Calculated properties

Q: What does PET-OMat-S (machine-learned potential) give for the lead mercury telluride Pb3HgTe4 (space group C2/c, No. 15) (P1 order with 42% unlike pairs)?
A: The formation energy from the elements is -0.30 eV atom⁻¹.

Q: What does PET-OMat-S (machine-learned potential) give for SrPtAl2 (space group P21/m)?
A: The formation energy from the elements is -0.81 eV atom⁻¹.

Q: What does HSE06+D3(BJ) give for HfZrSn2Se8 (space group P-1) (remark: doubtful: it includes the strain energy of another functional's geometry)?
A: The formation energy from the elements is -0.91 eV atom⁻¹.

Q: What does PET-OMat-S (machine-learned potential) give for the Pt-Ni-Al compound PtNi2Al3 (space group P4/mmm, No. 123)?
A: The formation energy from the elements is -0.74 eV atom⁻¹.

Q: What does r²SCAN+rVV10 give for C6H18F2N2Pd (space group C2/m)?
A: The formation energy from the elements is -0.40 eV atom⁻¹.

Q: What does PBEsol give for the scandium copper arsenide ScCu4As2 (space group P4_2/mnm, No. 136)?
A: The formation energy from the elements is -0.38 eV atom⁻¹.

Task: estimate the r2SCAN result for Al4 As3 B1 Sb2 (space group Cm, No. 8).
Answer: formation energy from the elements -0.29 eV atom⁻¹

Q: What does SG4 give for the rubidium calcium tin selenide Rb2CaSn2Se4 (space group C2/m, No. 12) (remark: doubtful: it includes the strain energy of another functional's geometry)?
A: The formation energy from the elements is -1.02 eV atom⁻¹.

Task: estimate the LDA result for Ga2 K2 O2 S1 Te1 (space group Pmm2, No. 25) (remark: doubtful: it includes the strain energy of another functional's geometry).
Answer: formation energy from the elements -1.22 eV atom⁻¹

Task: estimate the vdW-DF-C09 result for the Hf-Mn-Al compound Hf2Mn4Al3 (space group P-3m1, No. 164) (remark: doubtful: it includes the strain energy of another functional's geometry).
Answer: formation energy from the elements -0.24 eV atom⁻¹

Q: What does LDA give for the cesium bromide CsBr3 (space group R-3m, No. 166) (remark: doubtful: it includes the strain energy of another functional's geometry)?
A: The formation energy from the elements is -1.19 eV atom⁻¹.
Experimentally, CsBr3 (Pnma) has a formation enthalpy of -432.6 kJ/mol, or -1.121 eV/atom (298.15 K, National Bureau of Standards evaluation of measurements).

Task: estimate the PBEsol result for Al6 As1 P3 Sc2 (space group Amm2, No. 38) (remark: doubtful: it relaxed to a cell whose proportions differ from the given one's by over 8%).
Answer: formation energy from the elements -0.37 eV atom⁻¹

Task: estimate the PBEsol result for Ga2 S7 Si2 (space group C2/m, No. 12).
Answer: formation energy from the elements -0.42 eV atom⁻¹

Q: What does r2SCAN give for As2 Ca1 Mg2 O8 (space group R-3, No. 148)?
A: The formation energy from the elements is -2.29 eV atom⁻¹.

Q: What does TPSS give for C4 Ge3 (space group C2/m, No. 12) (remark: doubtful: it includes the strain energy of another functional's geometry)?
A: The formation energy from the elements is 0.52 eV atom⁻¹.

Q: What does MACE-MPA-0 (machine-learned potential) give for Au2 Ga2 S3 Te1 (space group C2, No. 5)?
A: The formation energy from the elements is -0.34 eV atom⁻¹.

Task: estimate the optB88-vdW result for the Nb-Mo compound Nb2Mo5 (space group C2/m, No. 12) (remark: doubtful: it includes the strain energy of another functional's geometry).
Answer: formation energy from the elements -0.09 eV atom⁻¹

Task: estimate the HSE06 result for the silver iron gallium telluride AgFe2GaTe4 (space group Aem2, No. 39) (remark: not the ground state; doubtful: it includes the strain energy of another functional's geometry).
Answer: formation energy from the elements -0.28 eV atom⁻¹

Q: What does RPA@r²SCAN give for Ge1 Hf1 O3 (space group Pm-3m, No. 221)?
A: The formation energy from the elements is -2.21 eV atom⁻¹.

Q: What does HSE06 give for Cd1 Cl6 Rb1 Sb1 (space group P312, No. 149)?
A: The formation energy from the elements is -1.27 eV atom⁻¹.

Q: What does LDA give for the rubidium lead hafnium selenide Rb2PbHfSe4 (space group P2/m, No. 10) (remark: doubtful: it includes the strain energy of another functional's geometry)?
A: The formation energy from the elements is -1.13 eV atom⁻¹.

Q: What does r2SCAN give for Li2 Si1 Te4 Zn1 (space group I-4, No. 82)?
A: The formation energy from the elements is -0.64 eV atom⁻¹.

Q: What does rMS-RPBEl give for BaRa2Al3Si3H3 (space group R3)?
A: The formation energy from the elements is -0.38 eV atom⁻¹.

Task: estimate the SevenNet-l3i5 (machine-learned potential) result for Ge1 Sc2 Te4 (space group I-4m2, No. 119) (remark: doubtful: it includes the strain energy of another functional's geometry).
Answer: formation energy from the elements -0.82 eV atom⁻¹